Calculated properties

MEAM (force field) predicts that CoFe3Mn2 in C2/m, no. 12 ((001) plane strained biaxially by +1.6%, remaining dimensions unchanged) has a strain energy E_s of 7.124 meV atom⁻¹ and an average in-plane stress (σ_xx + σ_yy)/2 (tensile > 0) of 5.753 GPa.

DFT-HSE06 gives anatase (O2Ti) (uniaxial strain ∥ [100]: -1%) (remark: doubtful: two programs disagree under PBEsol) a reflectance at 589 nm of 14.97 % and a k at 193 nm of 1.125.

MACE-MPA-0 (machine-learned potential) predicts that GaNiY2 in P4/mmm, no. 123 (remark: without LO-TO splitting) has a highest optical phonon frequency at Γ of 149 cm⁻¹.

DFT-r2SCAN predicts that HgPbS4Sn2 in Cmmm, no. 65 has a V/N of 24.1 A^3/atom.

DFT-HSE06 gives AuGeRhS4 in Imma, no. 74 ((100)-plane biaxial strain: -1.5%) an a-axis length of 7.245 angstrom, a lattice parameter b of 7.105 angstrom, a c of 9.814 angstrom, a mass per unit volume of 6.583 g cm⁻³, an average nearest-neighbor distance of 2.357 angstrom and a d_min(Au–first shell) of 2.393 angstrom.

DFT-PBEsol predicts that AsCs2PSr2 in P4mm, no. 99 has a directionally averaged hole effective mass (harmonic mean) of 0.925 m₀, a G_Hill of 8.62 GPa, a Young's modulus (Voigt–Reuss–Hill average) of 22.58 GPa, a C11 of 37.89 GPa and a C12 of 6.10 GPa.

rMGGAC gives HfPtS6V in P312, no. 149 a total magnetic moment per atom of 0.11 μB/atom.

DD-RSH-CAM predicts that β-OPb in Pbcm, no. 57 (uniaxial strain ∥ [010]: -1%) has a calculated direct band gap of 3.529 eV and a median of the optical transition energies of 6.318 eV. In experiments on unstrained OPb (P4/nmm), the smallest direct gap is 2.84 eV (300 K, optical absorption).

DFT-HSE06 gives InMgRu in Amm2, no. 38 a lowest optical-branch frequency at the BZ center (negative for an imaginary mode) of 72.65 cm⁻¹.

DFT-r2SCAN predicts that Mo4RuTi in C2/m, no. 12 has a mass per unit volume of 9.601 g cm⁻³, an average nearest-neighbor distance of 2.681 angstrom, an a-axis length of 9.856 angstrom, a lattice parameter b of 3.137 angstrom, a c of 6.289 angstrom and a cell angle beta (conventional cell) of 108.6 degrees.

DFT (LDA) predicts that BaO6PbRuSr in F-43m, no. 216 (remark: not the ground state) has a total magnetic moment per atom of 0.28 μB/atom.

DFT-HSE06 gives BrCe2ClSe2 in P-4m2, no. 115 a total magnetic moment per atom of 0.33 μB/atom.

HSEsol predicts that Xe in P63/mmc, no. 194 (under 4.5 GPa) has a calculated electronic band gap of 7.49 eV. Measurements on Xe (solid, Fm-3m) at ambient pressure find a band gap of 9.28 eV (exciton absorption spectrum).

PET-OMat-S (machine-learned potential) predicts that CoHf3Sb2Sc3 in P-62m, no. 189 has a B_0 of 92 GPa.

PET-MAD-S 1.6 (machine-learned potential) gives galena (PbS) in Fm-3m (+0.5% biaxial strain in the (110) plane) a V/N of 26.9 A^3/atom. Measurements on unstrained PbS (Fm-3m) find a volume of 26.15 Å³/atom (diffraction).

PBEsol+DMFT predicts that CrPt in Pmma, no. 51 ((001)-plane biaxial strain: -3%) has a largest screened d-shell local moment in the paramagnetic phase of 1.911 μ_B, a maximum equal-time d-shell moment of 2.800 μ_B and a quasiparticle mass enhancement 1/Z of 3.150.

DFT-HSE06 predicts that Cd3Hg3Mg2Se2Te6 in P1, no. 1 has a V/N of 33.4 A^3/atom.

DFT-PBEsol gives S7Sn2Zn5 in R3m, no. 160 a lowest optical-branch frequency at the BZ center (negative for an imaginary mode) of -38.45 cm⁻¹.

DFT-PBEsol predicts that Al3GaP4S12Se4 in P1, no. 1 ((001)-plane biaxial strain: -1%) has a directionally averaged hole effective mass (harmonic mean) of 0.765 m₀, a strain energy E_s of 0.812 meV atom⁻¹ and an average in-plane stress (σ_xx + σ_yy)/2 (tensile > 0) of -0.517 GPa.

DFT-HSE06 predicts that Sn3P4 in P-43m (at 2 GPa) has a calculated electronic band gap of 1.37 eV.

r2SCAN+rVV10 predicts that Br8Sn3 in P21/c, no. 14 has a calculated direct band gap of 1.395 eV.

vdW-DF2 predicts that ClMoRuS4 in P4/nmm, no. 129 has an electronic density of states near the Fermi level (within about 0.4 eV) of 0.787 states/eV per atom.

PBEsol+DMFT predicts that Ti2NbTe4 in C2/m (+0.75% biaxial strain in the (001) plane) has a largest screened d-shell local moment in the paramagnetic phase of 0.682 μ_B, a maximum equal-time d-shell moment of 1.872 μ_B and a quasiparticle mass enhancement 1/Z of 1.642.

DFT-PBEsol gives AgAuSn in F-43m, no. 216 a C44 of 10.19 GPa, a Poisson's ratio from the Hill-averaged bulk and shear moduli of 0.461, a polycrystalline longitudinal sound velocity of 3.037 km s⁻¹, an aggregate shear-wave velocity V_S of 0.814 km s⁻¹ and a θ_D from the mean sound velocity of 99.03 K.

DFT-PBEsol gives C2Sc in C2/m, no. 12 an average distance from the Sc site to its 9 nearest neighbors of 2.452 angstrom.

r2SCAN+rVV10 predicts that C8H18N2Se4 in C2/m, no. 12 (remark: doubtful: it includes the strain energy of another functional's geometry) has a ΔH_f of -0.08 eV atom⁻¹.

DFT-r2SCAN predicts that NTi2Zn in P63/mmc, no. 194 ((0001)-plane biaxial strain: +1%) has an a-axis length of 3.039 angstrom, a c of 13.25 angstrom, a mass per unit volume of 5.489 g cm⁻³, an average nearest-neighbor distance of 2.263 angstrom, a d_min(N–first shell) of 2.081 angstrom and a distance from nitrogen to the furthest atom in its first coordination sphere of 2.081 angstrom.

PET-MAD-S 1.6 (machine-learned potential) gives LaGaPBi in C2221 a lowest optical-branch frequency at the BZ center (negative for an imaginary mode) of 31.09 cm⁻¹.

PET-OMat-S (machine-learned potential) gives Ag2MgSe4Si in I-42m, no. 121 a ΔH_f of -0.51 eV atom⁻¹.

DFT-PBEsol gives Hf5RhRu4 in P4/mmm, no. 123 ((001)-plane biaxial strain: +2%) (remark: doubtful) an electronic density of states near the Fermi level (within about 0.2 eV) of 0.401 states/eV per atom.

DFT-PBEsol predicts that SrO2 in I4/mmm (at 3 GPa) has a V/N of 13.3 A^3/atom. Experimentally, SrO2 (I4/mmm) at ambient pressure has a volume of 13.76 Å³/atom (diffraction).

SevenNet-0 (machine-learned potential) gives BiGe2Pd8 in C2/m, no. 12 (remark: without LO-TO splitting) a highest optical phonon frequency at Γ of 208 cm⁻¹.